First-principles data

Q: What does Stillinger-Weber (force field) give for ordered CdSe0.5S0.5 in Cm, no. 8?
A: The volume is 26 Å³ per atom.

Task: estimate the DFT-PBE result for PtNiGe2 in P2_1/m, no. 11.
Answer: volume 15 Å³ per atom

Task: estimate the DFT-PBE result for GaSb in Pa-3.
Answer: volume 27 Å³ per atom

Task: estimate the DFT-PBE result for Li2Mg4GaAg in P4/mmm, no. 123.
Answer: volume 19 Å³ per atom

Task: estimate the GFN1-xTB (tight binding) result for Si4Ge3C in P-43m.
Answer: volume 19 Å³ per atom

Q: What does DFT-PBEsol give for V2MoO8 in P2, no. 3 (remark: doubtful: it relaxed to a cell whose proportions differ from the given one's by over 8%)?
A: The volume is 13 Å³ per atom.
As measured, V2MoO8 (Cmm2) has a volume of 13.18 Å³/atom (diffraction).

Task: estimate the PET-OMat-S (machine-learned potential) result for ordered Ta0.5Nb0.5AsSb0.25P0.75 in Cm, no. 8.
Answer: volume 18 Å³ per atom

Task: estimate the rev-vdW-DF2 result for ordered TiSnS2.5Se1.5 in Pm, no. 6.
Answer: volume 22 Å³ per atom

Task: estimate the DFT-PBE result for NaTl-type LiZn.
Answer: volume 15 Å³ per atom
As measured, it has a volume of 15.14 Å³/atom (diffraction).

Q: What does DFT-PBE give for MgIn3 in Pm-3m, no. 221?
A: The volume is 25 Å³ per atom.

Q: What does MEAM (force field) give for Ni2Cu in P-3m1, no. 164?
A: The volume is 11 Å³ per atom.

Task: estimate the SevenNet-l3i5 (machine-learned potential) result for monoclinic NiP2 in C2/c.
Answer: volume 15 Å³ per atom
As measured, NiP2 (C2/c) has a volume of 14.50 Å³/atom (diffraction).